Simulation summary

At the TPSSh level, Al8N4AsP3 (#8) (+2.25% uniaxial strain along [010]) shows a calculated smallest direct gap of 0.762 eV. At the PBEsol+SOC level, GdLaO3 (P63/mmc) shows a largest spin moment on one atom of 6.728 μB and a largest orbital moment on one atom, in size of 0.026 μB. At the HSE06 hybrid DFT level, CsTlTcFCl5 (#105) (remark: doubtful: the cells may be in different spin or electronic states, so their differences needn't come from the stated change) shows a density of states within about 0.4 eV of the Fermi level of 0.339 states/eV per atom. According to EAM (force field), Ag2Cu4Pt (Imm2) (+3.6% uniaxial strain along [100]) (remark: doubtful: it relaxed to a cell whose proportions differ from the given one's by over 8%) has a uniaxial stress, positive in tension of 1.226 GPa. At the AM05 level, TiMnFe4 (#216) (remark: doubtful: it includes the strain energy of another functional's geometry) shows an energy of formation of -0.11 eV/atom. At the HSE06 hybrid DFT level, B1 uranium antimonide shows a volume of 32.5 Å³/atom. In the lab, it shows a volume of 29.85 Å³/atom (diffraction). At the HSE06 hybrid DFT level, A15 tantalum shows a calculated band gap of 0.00 eV. Measurements on Ta (Im-3m) find a band gap of 0 eV (a metal, no gap). According to DFT (PBEsol), AgPd7Al8 (#8) has a density of states within about 0.4 eV of the Fermi level of 0.376 states/eV per atom. At the MACE-MPA-0 (machine-learned potential) level, Zr3S2Te2Se2 (#1) (P1 order with 60% unlike pairs) (remark: doubtful: it includes the strain energy of another functional's geometry) shows an energy of formation of -1.24 eV/atom. At the HSE06 hybrid DFT level, Pb3C (Cmme) (remark: without LO-TO splitting) shows a top optical phonon of 565 cm-1. According to PET-OMAD-S (machine-learned potential), In2Ga3P4As (#160) has a lowest optical phonon at the zone centre (negative if imaginary) of 37.18 cm⁻¹. At the MACE-MPA-0 (machine-learned potential) level, Nb2ZnAl3 (#166) shows a shear modulus (Hill average) of 85.82 GPa, a Young's modulus (Hill average) of 217.7 GPa, an elastic constant C11 of 277.4 GPa, an elastic constant C12 of 90.47 GPa, an elastic constant C13 of 101.2 GPa and an elastic constant C33 of 267.6 GPa.